DFT results

Compound; Space group; System; Method; Remark; Result; observed
La4InTe3; I4/mmm, no. 139; -; r2SCAN+rVV10; -; formation energy from the elements -1.6 eV atom⁻¹; -
chalcopyrite CdGeAs2; I-42d, no. 122; (100) surface plane; r2SCAN; -; adsorption energy of intact CO2 (r²SCAN) -0.25 eV; -
PdCu24Al7; Imm2, no. 44; -; r2SCAN; -; formation energy from the elements -0.2 eV atom⁻¹; -
LaMgNi3B; P6/mmm, no. 191; -; r2SCAN+rVV10; -; "G-modulus 53 GPa; elastic modulus (E) 138 GPa"; -
AsTe7S16; R-3m, no. 166; -; HSE06+D3; -; theoretical E_gap 0.0 eV; -
ordered InAs0.75P0.25; P-43m, no. 215; (100) surface plane; the study of adsorption in HSE06 (starting from r2SCAN+rVV10's structures); -; "hybrid-DFT (HSE06) adsorption energy for *O 0.59 eV; hybrid-DFT (HSE06) adsorption energy for *S -0.74 eV; HSE06 adsorption energy of O relative to that of S 1.33 eV"; -
Zr2TcAu; P4/mmm, no. 123; -; r2SCAN; -; formation energy from the elements -0.5 eV atom⁻¹; -
FeCd15Sn16As24P8; P1, no. 1; -; r2SCAN+rVV10; -; "D_calc 5.46 g/cm^3; ΔE vs. competing phases 27 meV atom⁻¹; crystal binding energy relative to isolated atoms 3.01 eV atom⁻¹; total density of states (TDOS) at EF 0.00 per eV per atom"; -
α-Zn2V2O7; -; -; r2SCAN; -; formation energy from the elements -2.3 eV atom⁻¹; -
Li2Ba4Cd3P6; Cmcm; -; DD-r2SCANH with spin-orbit coupling; -; offset of the lowest direct gap above the band gap computed with DD-r²SCANH 0.05 eV; -
ordered ZnTe0.5Se0.5; R3m, no. 160; (11-20) surface plane; r2SCAN+rVV10; -; valence band maximum below the vacuum level 5.5 eV; -
TiMo3As4; Pm, no. 6; (011) surface plane; r2SCAN+rVV10; -; surface energy per unit area 1.6 J/m2; -
MgHf2N3; Pnma, no. 62; Vac_N^{0}; r2SCAN; -; vacancy-induced change in total magnetic moment 0.00 Bohr magnetons; -
gamma-brass Cu5Zn8; -; -; r2SCAN+rVV10; -; bulk modulus 132 GPa; bulk modulus = 121 GPa (synchrotron powder XRD in a diamond anvil cell to 50 GPa)
Ti12Ga3Ge; P-6m2; (0001) surface; the study of adsorption in HSE06 (starting from r2SCAN's structures); on one of two sides that nearly tie; hybrid-DFT (HSE06) adsorption energy for *H -1.542 eV; -
Ca5Ge3O11; P-1, no. 2; -; HSE06 with spin-orbit coupling; -; theoretical E_gap 5.2 eV; -
pyroxene-type BiGaO3; -; -; r2SCAN+rVV10; -; "D_calc 7.91 g/cm^3; ΔE vs. competing phases 16 meV atom⁻¹; crystal binding energy relative to isolated atoms 4.53 eV atom⁻¹"; -
Mn2Fe3Al4; P-3m1, no. 164; (11-20) surface plane, slab: large; RPBE; -; adsorption energy of atomic hydrogen at the GGA-RPBE level -0.63 eV; -
Zr26TiO54; Fm-3m, no. 225; -; r2SCAN; -; formation energy from the elements -3.7 eV atom⁻¹; -
HfZrO; P21/c, no. 14; (011) surface plane; RPBE; on (011), with the saddle 0.08 eV below the gas; dissociative adsorption barrier of gas-phase NH3 (RPBE) 0.00 eV; -
RbKCO3; P21/c; -; r2SCAN; -; "self-trapping energy of the hole polaron 0.849 eV; self-trapped hole level depth 1.85 eV"; -
Sr2AuSb; Fm-3m, no. 225; -; HSE06; -; theoretical E_gap 0.8 eV; -
TiVO4; C2221, no. 20; (111) surface plane; r2SCAN+U; -; surface energy per unit area 0.8 J/m2; -
SrAg5; P6/mmm, no. 191; compare: elements; LDA; -; "volume in the local-density approximation 19.97 Å³ per atom; energy of formation ΔEf (DFT-LDA) -0.191 eV atom⁻¹"; volume = 21.47 Å³/atom (diffraction)
LiNdTi2O6; Pmc21, no. 26; -; r2SCAN; 4f levels left out; theoretical E_gap 3.5 eV; -
TiNi3Al2; P-3m1, no. 164; -; r2SCAN+rVV10; -; magnetic moment 0.0 μ_B/atom; -
Y3Sn4; Cmcm; -; r2SCAN; -; magnetic moment 0.0 μ_B/atom; -
LaAgOS; P4/nmm, no. 129; -; r2SCAN+rVV10; -; cell volume per atom 18 Å³ per atom; volume = 18.53 Å³/atom (diffraction)
Sc3NiGe3; C2/m, no. 12; (001) surface plane, no spin; r2SCAN; -; surface energy per unit area 1.3 J/m2; -
NaGeSbO5; C2/c, no. 15; (22-1) surface plane; r2SCAN; -; surface energy per unit area 1.6 J/m2; -
ScNbC2; R-3m, no. 166; -; r2SCAN, from the Fermi surface; -; ⟨ħω_p⟩ 3.48 eV; -
Ta3O6N; Cm, no. 8; -; G0W0 from r2SCAN, before the exciton; -; theoretical fundamental gap from G0W0 without electron–hole interaction 3.59 eV; -